Simulation summary

Experimentally, V6O11 (P-1) has a formation enthalpy of -4099 kJ/mol (powder, 298.15 K, combustion calorimetry). With r²SCAN+rVV10, we obtain for V6O11 (P-1, #2) an E_form of -2.72 eV atom⁻¹.
With RPBE, we obtain for the (201) face of LiSr2Ge2 (P4/mbm, #127) an energy of nitrogen adsorption with the revised Perdew–Burke–Ernzerhof (RPBE) functional of -0.45 eV.
With r²SCAN+U, we obtain for O3-NaCrO2 a theoretical energy gap of 3.35 eV.
Calculations on a neutral S vacancy in BaS3 (P-421m) with r²SCAN+rVV10 yield a ΔM_tot per vacancy of 0.00 μ_B.
Calculations on ZrSn2O6 (Pbcn, #60) with r2SCAN yield a ρ of 6.48 g/cm³, a decomposition energy (negative if stable) of 31 meV/atom and a cohesive energy of the solid of 5.71 eV atom⁻¹.
With r2SCAN, we obtain for CsCl-type LaTl a ρ of 9.06 g/cm³, a decomposition energy (negative if stable) of -22 meV/atom, a cohesive energy of the solid of 3.54 eV atom⁻¹ and an electronic density of states at the Fermi level N(E_F) of 0.72 per eV per atom.
Measurements on TlF3 (Pnma) find a volume of 12.25 Å³/atom (diffraction). Calculations on TlF3 (Pnma, #62) with r2SCAN yield a cell volume per atom of 12.5 Å3/atom.
With r²SCAN+rVV10, we obtain for a neutral selenium vacancy (VSe) in Ba2LaInSe5 (Cmc21, #36) a ΔM_tot per vacancy of 0.00 μ_B.